HSE06 gives strontium iron oxide (Sr₃Fe₂O₅) in Cmmm, No. 65 a largest single-site spin moment (m_max) of 3.647 μB. As measured, Sr3Fe2O5 (Immm) has an ordered moment of 2.76 μB (for Fe, at 1.4 K, by neutron diffraction, on a powder). HSE06+D3 gives CH₄N₂Se in P4̄2₁m, No. 113 (+2% isotropic strain within the (001) plane) a theoretical band gap Eg of 4.53 eV. PET-OMAD-S (machine-learned potential) predicts that the Cu-Bi compound Cu₃Bi in I4/mmm, No. 139 has a cell volume per atom of 15.3 Å3/atom. HSE06+D3 gives C₄H₈N₂O₃ in P2₁, No. 4 a theoretical band gap Eg of 6.00 eV. When C4H8N2O3 (P21) is measured, the optical gap is 4.95 eV (powder, 300 K, optical absorption onset). r²SCAN predicts that In5Al3P4Sb4 in R3m has a formation energy from the elements of -0.30 eV/atom. LDA gives Pt3S4 in C2/m a density of electronic states g(E) within roughly 0.2 eV on either side of the Fermi level of 0.421 states/eV per atom. r²SCAN predicts that the Ni-Zn-Pb compound Ni₆ZnPb in P6̄m2, No. 187 has a formation energy from the elements of 0.06 eV/atom. r²SCAN predicts that the Ta-Ir compound TaIr₂ in P6₄22, No. 181 has a theoretical band gap Eg of 0.00 eV. r²SCAN gives MgCu4P2 in R-3m (+2% uniaxial strain along [11-20]) a cell volume per atom of 13.7 Å3/atom. PET-OMat-S (machine-learned potential) gives YCo2Ga2 in I4/mmm a cell volume per atom of 16.3 Å3/atom. GLLB-SC gives fcc Ar in Fm-3m (+0.8% biaxial strain in the (111) plane) an electron band mass of 0.65 m_e. In the lab, unstrained Ar (solid, Fm-3m) shows an electron mass of 0.45 m_e (from Wannier series of CH3I impurity, impurity exciton spectra). PET-MAD-S 1.6 (machine-learned potential) gives calcium gallium telluride (CaGa₂Te₄) in P4̄2m, No. 111 a minimum optical phonon frequency ω_min at the Γ point (imaginary modes negative) of 51.27 1/cm.